When germanium diselenide [P3_221] is calculated with DFT (LDA), the hole mass (harmonic mean over directions) is 0.562 m_e. We ran DFT (r2SCAN) on AuAg9InSn [P4mm] (-2% strain applied along the [001] axis) and found that its volume is 18 Å³/atom. When cubic Sc2O3 [Ia-3] is calculated with PET-MAD-S 1.6 (machine-learned potential) (remark: without LO-TO splitting), the highest zone-center phonon is 648 cm-1. When Sc2O3 (Ia-3) is measured, the highest zone-centre phonon is 669 cm⁻¹ (powder, Raman). We ran WC on a sheet of WSeTe (remark: doubtful) and found that its electron effective mass is 0.53 m_e. When Ca2HfZrO6 [P4/mmm] is calculated with MACE-MPA-0 (machine-learned potential), the bulk modulus is 166 GPa. We ran PET-OMat-S (machine-learned potential) on In3GaAs2Sb2 [R3m] (-0.5% strain applied along the [11-20] axis) and found that its energy relative to the unstrained cell is 0.165 meV/atom and its uniaxial stress, positive in tension is -0.315 GPa. We ran DFT (LDA) on a sheet of GeSe (+3.2% biaxial strain in its plane) and found that its hole mass (harmonic mean over directions) is 0.225 m_e, its energy relative to the unstrained cell is 16.61 meV/atom and its mean in-plane stress, positive in tension is 1.980 N/m. We ran DFT (PBE) on MnFe2Si [R-3m] (biaxially strained by -3% in the (11-20) plane) (remark: doubtful) and found that its lattice constant c is 9.406 Å, its density is 7.715 g/cm³, its mean distance to the nearest neighbour is 2.334 Å, its shortest distance from Fe to its first shell of neighbours is 2.334 Å, its longest distance from Fe to its first shell of neighbours is 2.807 Å and its strain normal to the (11-20) plane is 1.990 %.